With PBE, we obtain for YIn2GaN4 [Cm] (remark: doubtful) a relative permittivity εr (electronic contribution, averaged over directions) of 8.143 and a long-wavelength index of refraction (isotropic average) of 2.854.
Calculations on Ti3TaNb4Ru8 [P4mm] (at 8 GPa) with PBE yield a D(E) averaged from about 0.4 eV below to about 0.4 eV above EF of 0.764 states/eV per atom.
Calculations on As3BGa2 [P3m1] with PBEsol yield a lattice constant a of 3.797 Å, a c of 9.415 Å, a volumetric mass density of 5.297 g/cm³ and a ⟨dNN⟩ of 2.259 Å.
With PBEsol, we obtain for O5TaV [I4mm] (at 10 GPa) a lattice constant a of 5.059 Å, a c of 8.680 Å, a volumetric mass density of 4.662 g/cm³, a ⟨dNN⟩ of 1.760 Å, a d_min(V–first shell) of 1.705 Å and a longest V–neighbour distance in the first coordination sphere of 1.770 Å.
With LDA, we obtain for BaHfO6SrTi [Pmm2] an enthalpy of formation of -3.68 eV atom⁻¹.
Calculations on BaSrTi2O6 [P4/mmm] with PBEsol yield a lattice constant a of 3.942 Å, a c of 7.878 Å, a volumetric mass density of 5.653 g/cm³ and a ⟨dNN⟩ of 2.122 Å.
Measurements on unstrained KS2Sn (R-3m) find a volume of 24.89 Å³/atom (diffraction). Calculations on KS2Sn [R-3m] (+3% uniaxial strain along [0001]) with PBEsol yield a volume of 25.1 Å³ per atom.
With rev-vdW-DF2, we obtain for BiGeSb3Te7 [P3m1] (-2.4% biaxial strain in the (0001) plane) a volume of 31.3 Å³ per atom.
In experiments on Ag (Fm-3m), the bulk modulus is 105 GPa (adiabatic). Calculations on silver with PBE yield a bulk modulus of 93 GPa.
With PBE, we obtain for Mg2O6SiSn [R3] a volume of 10.3 Å³ per atom.
Calculations on Al3O9Sc2Y [Cmmm] (at 4 GPa) with LDA yield a calculated smallest valence-to-conduction band gap at the same k-point of 2.005 eV.
With PET-OMat-S (machine-learned potential), we obtain for BiNaSe2 [Fd-3m] a bulk modulus of 36 GPa.
With PBEsol, we obtain for Ruddlesden-Popper Sr2SnO4 [I4/mmm] (-1% biaxial strain in the (001) plane) a volume of 14.6 Å³ per atom.
Calculations on Si6TaTiV [P2] (+2% biaxial strain in the (100) plane) with PBEsol yield a D(E) averaged from about 0.2 eV below to about 0.2 eV above EF of 0.317 states/eV per atom, an energy relative to the unstrained structure of 14.70 meV per atom and a mean in-plane normal stress in the tension-positive convention of 8.471 GPa.
With PET-MAD-S 1.6 (machine-learned potential), we obtain for MoN3W2 [R3] (-1.6% biaxial strain in the (0001) plane) an energy relative to the unstrained structure of 3.203 meV per atom and a mean in-plane normal stress in the tension-positive convention of -2.710 GPa.
Calculations on CdZnW2O8 [P2] (+1% uniaxial strain along [010]) with PBEsol yield a longest Cd–neighbour distance in the first coordination sphere of 2.347 Å and a mean strain normal to the load axis of -0.292 %.
Calculations on praseodymium oxychloride [P4/nmm] (+3% biaxial strain in the (001) plane) with SevenNet-0 (machine-learned potential) yield an energy relative to the unstrained structure of 10.80 meV per atom and a mean in-plane normal stress in the tension-positive convention of 2.857 GPa.
Calculations on AlGaIn2S6 [P-6m2] with PBEsol+D3(BJ)-ATM yield a lowest ω_opt(Γ) (< 0 if imaginary) of -118.9 cm^-1.
With RPBE, we obtain for rocksalt hafnium nitride [Fm-3m] (remark: without LO-TO splitting) a highest phonon wavenumber at q = 0 (without LO–TO splitting) of 461 cm^-1.
With LDA, we obtain for NbMo2WSe8 [Pmm2] (+0.75% biaxial strain in the (010) plane) a D(E) averaged from about 0.4 eV below to about 0.4 eV above EF of 0.335 states/eV per atom.
In experiments on GaTe0.5Se0.5 (alloy, monoclinic, C2/m), the band gap is 1.8 eV (nanostructure, photoluminescence). Calculations on Ga2TeSe [R3m] (at 4 GPa) with PBE+D2 (remark: doubtful: the gap is so narrow that the bands may be crossed or inverted) yield a calculated smallest valence-to-conduction band gap at the same k-point of 0.293 eV.
Calculations on Nb3TiO8 [C222] with SevenNet-0 (machine-learned potential) (remark: doubtful: it relaxed to a cell whose proportions differ from the given one's by over 8%) yield a volume of 12.9 Å³ per atom.
With PBEsol+D3(BJ), we obtain for CdF6Sn [R-3] (+4.5% biaxial strain in the (0001) plane, other dimensions held) a calculated band gap of 3.61 eV.
With PBEsol, we obtain for Sn3Se2Te [P-3m1] (-0.75% biaxial strain in the (0001) plane) (remark: without LO-TO splitting) a highest phonon wavenumber at q = 0 (without LO–TO splitting) of 154 cm^-1.
With r²SCAN, we obtain for Al2Ga2InN5 [R3m] (-1% biaxial strain in the (0001) plane) a calculated band gap of 2.57 eV.
Calculations on CoNi2PtSi4 [Pm] (+2% uniaxial strain along [001]) with r²SCAN yield a lattice constant a of 5.181 Å, a b lattice parameter of 3.326 Å, a c of 5.901 Å, a volumetric mass density of 7.899 g/cm³, a ⟨dNN⟩ of 2.300 Å and a d_min(Ni–first shell) of 2.244 Å.
Calculations on GaGeScTe4 [I-4m2] with PBEsol yield a D(E) averaged from about 0.2 eV below to about 0.2 eV above EF of 0.500 states/eV per atom.
Calculations on AgIr3Ni2 [P3m1] with RPBE yield a calculated band gap of 0.00 eV.
Experimentally, BiFeO3 (R3c) has an ordered moment of 3.8 μB (for Fe, approximate). Calculations on T-phase bismuth ferrite with r²SCAN yield a largest local magnetic moment (spin contribution) of 3.937 μB.
Calculations on ZrRuP [Pnma] (+0.5% uniaxial strain along [001]) with PBEsol yield a D(E) averaged from about 0.4 eV below to about 0.4 eV above EF of 0.555 states/eV per atom, an energy relative to the unstrained structure of 0.371 meV per atom and an applied uniaxial stress (σ > 0 for tension) of 1.445 GPa.
Calculations on SeTeZn2 [P3m1] with r²SCAN yield an enthalpy of formation of -0.67 eV atom⁻¹.
With r²SCAN, we obtain for Mo3Te8W [Imm2] (remark: doubtful) a directionally averaged hole effective mass (harmonic mean) of 1.322 m_0.